DFT results

Compound; Space group; Case; Method; Remark; Result; measured
La2FeGaO6; R-3, #148; -; DFT-PBE; not the ground state; largest on-site spin moment 3.771 μB; -
CrFe3O6; R3, #146; -; DFT-r2SCAN; -; largest on-site spin moment 3.951 μB; -
PbFe2SnO6; R3, #146; -; PBE+U; -; largest on-site spin moment 4.143 μB; -
MnNiTi2O6; R3, #146; -; DFT-r2SCAN; not the ground state; largest on-site spin moment 4.014 μB; -
FeTe; Cmme; -; HSE03; -; largest on-site spin moment 3.052 μB; FeTe (P4/nmm): ordered moment = 2 μB (for Fe, approximate value, slight excess Fe, neutron diffraction)
Rb2KFeO3; C2/m, #12; -; PBE+U; -; largest on-site spin moment 4.130 μB; -
W2IrCo2B5; Imm2, #44; -; DFT-PBE; -; largest on-site spin moment 0.510 μB; -
CdMn2O3; C2/m, #12; alternating spin-up and spin-down (010) planes; DFT-PBEsol; -; "largest on-site spin moment 4.394 μB; energy relative to the FM-initialized state -59.89 meV per Mn atom"; -
Na2CaCoF7; Ima2, #46; -; PBE+U; -; largest on-site spin moment 3.280 μB; -
MgMn7Cr4O16; C2, #5; -; PBE+U; -; largest on-site spin moment 4.580 μB; -
Ru2Co; C2/c, #15; lattice parameters set to Ru2Rh values; DFT (LDA); doubtful; largest on-site spin moment 0.959 μB; -
Fe2GaO4; Imma, #74; -; DFT-PBEsol; -; largest on-site spin moment 3.576 μB; -
TiNi3; Pm-3m, #221; lattice parameters set to FeNi3 values; DFT-PBEsol; -; "largest on-site spin moment 0.000 μB; ν_VRH 0.301; longitudinal sound velocity vl (polycrystalline) 7.149 km/s; transverse sound velocity vt of the polycrystalline aggregate 3.812 km/s; Debye temperature ΘD from the average sound velocity 577.1 K"; -
Tl5CrF9; Pmc21, #26; -; DFT-r2SCAN; -; largest on-site spin moment 2.040 μB; -
CrAsS4; -; two-dimensional structure, in-plane strain: +0.75%, biaxial; SCAN; not the ground state; largest on-site spin moment 2.916 μB; -
FeCr2Se4; Fd-3m, #227; -; DFT-HSE06; -; largest on-site spin moment 3.473 μB; FeCr2Se4 (monoclinic, C2/m): ordered moment = 3.4 μB (for Fe, neutron diffraction)
Sr2RuTiO6; P4/mmm, #123; biaxial ε∥ = -0.8%, (001) plane; DFT-PBE; doubtful; largest on-site spin moment 0.478 μB; -
spinel cadmium thiochromite; -; alternating spin-up and spin-down (001) planes; LAK; -; largest on-site spin moment 2.918 μB; CdCr2S4 (normal cubic spinel, Fd-3m): ordered moment = 3 μB (single crystal, for Cr, 2 K, SQUID magnetometry)
spinel zinc thiochromite; Fd-3m, #227; -; DFT-PBE; -; largest on-site spin moment 2.687 μB; -
RbKNiO2; C2/c, #15; -; PBE+U; -; largest on-site spin moment 1.750 μB; -
CrGaS2Br2; Pmm2, #25; -; DFT (LDA); -; largest on-site spin moment 2.669 μB; -
Mo12NiAl3; Pmmm; -; DFT-PBE; -; largest on-site spin moment 0.000 μB; -
MnAl12Pb16; Cm, #8; -; DFT-PBE; -; largest on-site spin moment 3.350 μB; -
Li6Mn2CoO6; C2/c, #15; -; DFT-r2SCAN; -; largest on-site spin moment 4.330 μB; -